Calculated properties

| crystal | symmetry | system | method | remark | result | measured |
|---|---|---|---|---|---|---|
| NbScN₂ | P6₃/mmc, #194 | - | r²SCAN | - | unit-cell parameter a 3.072 Å; length of lattice vector c 10.61 Å; ρ 6.353 g/cm³; average nearest-neighbor distance ⟨dNN⟩ 2.211 Å; mean separation ⟨d⟩ between nitrogen and its 6 closest neighbors 2.215 Å | a = 3.063, c = 10.57 Å (ScMN2-type (inverse MAX phase), powder X-ray diffraction) |
| ordered Ba₀.₅Sr₀.₅CdBiH | P4mm, #99 | m/n superlattice, m = 1, n = 1 | GGA-PBEsol | - | reflectance at 589 nm 47.39 %; index of refraction at 589 nm 4.628; index of refraction at 193 nm 0.814; optical extinction coefficient at a wavelength of 193 nm 1.655 | - |
| CuCaSb | F4̄3m, #216 | - | HSE | doubtful: it includes the strain energy of another functional's geometry | formation energy -0.73 eV atom⁻¹ | - |
| Ti4ZnRh | P4/mmm | 1 + 1 superlattice | r²SCAN | - | average DOS within approximately ±0.4 eV of the Fermi level 0.639 states/eV per atom | - |
| Ru₂ZrGe₂ | I4/mmm, #139 | - | GGA-PBEsol | - | volume per atom 16.4 Å^3/atom | - |
| NiLa | P6₃/mmc, #194 | - | GGA-PBEsol | - | volume per atom 22.1 Å^3/atom | - |
| ordered AlSe₀.₅S₀.₅ | Cmme, #67 | m/n superlattice, m = 2, n = 2 | HSE | - | formation energy -0.71 eV atom⁻¹ | - |
| ordered Sn₀.₅Ge₀.₅Se₀.₂₅S₀.₂₅Te₀.₅ | Pm, #6 | m/n superlattice, m = 1, n = 1 | MACE-MPA-0 (machine-learned potential) | - | volume per atom 28.0 Å^3/atom | - |
| AlSb (aluminum antimonide) | P6₃/mmc, #194 | - | r²SCAN | - | formation energy 0.02 eV atom⁻¹ | AlSb (F-43m): formation enthalpy = -50.4 kJ/mol (298 K, tabulated standard enthalpy) |
| ordered Cs₀.₅Rb₀.₅Mg₀.₅Cd₀.₅Sb | Pmm2, #25 | m/n superlattice, m = 1, n = 1 | HSEsol | - | transverse wave speed cT in a polycrystalline solid 1.627 km s⁻¹; Debye temperature ΘD from the average sound velocity 165.5 K | - |
| B₂AsP | P4̄m2, #115 | m/n superlattice, m = 1, n = 1 | DD-PBE0 | - | median of the energy distribution of optical transitions 6.561 eV | - |
| AgCuCo₄ | P4/mmm, #123 | m/n superlattice, m = 1, n = 1 | OFR2 | - | net magnetic moment μ 1.09 μB/atom | - |